Calculated properties

Q: What does MACE-MPA-0 (machine-learned potential) give for PdSi4TiZr2 (Pm, #6) (+1.5% uniaxial strain along [001])?
A: The volume per atom is 16.1 Å3/atom.

Task: estimate the DFT-PBEsol result for N4Ta3W3 (P4mm, #99) (+0.5% uniaxial strain along [110]).
Answer: volume per atom 11.5 Å3/atom

Task: estimate the DFT-PBE result for Ga8Mn4Y (I4/mmm, #139).
Answer: volume per atom 15.5 Å3/atom

Task: estimate the PET-OMat-S (machine-learned potential) result for FeNbO6Sn2 (P4/mmm, #123) (at 1.5 GPa).
Answer: volume per atom 13.0 Å3/atom

Q: What does DFT-PBE give for CCu4O6Si (C2, #5) (at 8 GPa)?
A: The volume per atom is 12.7 Å3/atom.

Q: What does DFT-PBE give for BaHf2O6Sr (R3m, #160) (remark: doubtful)?
A: The volume per atom is 14.4 Å3/atom.

Task: estimate the DFT-PBE result for B4CoFe2Ni (Pm, #6) (+2% biaxial strain in the (001) plane).
Answer: volume per atom 8.0 Å3/atom

Task: estimate the DFT-PBEsol result for C5Hf2Ti2W (R3m, #160).
Answer: volume per atom 10.9 Å3/atom

Task: estimate the SevenNet-l3i5 (machine-learned potential) result for PbSSeSn (Pmm2, #25).
Answer: volume per atom 28.2 Å3/atom

Task: estimate the PET-OMat-S (machine-learned potential) result for PdSn4 (Ccce, #68).
Answer: volume per atom 24.9 Å3/atom
Experimentally, it has a volume of 23.55 Å³/atom (diffraction).

Task: estimate the DFT-PBEsol result for HfO6Pb2Ti (Fm-3m, #225).
Answer: volume per atom 13.0 Å3/atom

Q: What does DFT (LDA) give for As2Ge2Te5 (P-3m1, #164)?
A: The volume per atom is 25.8 Å3/atom.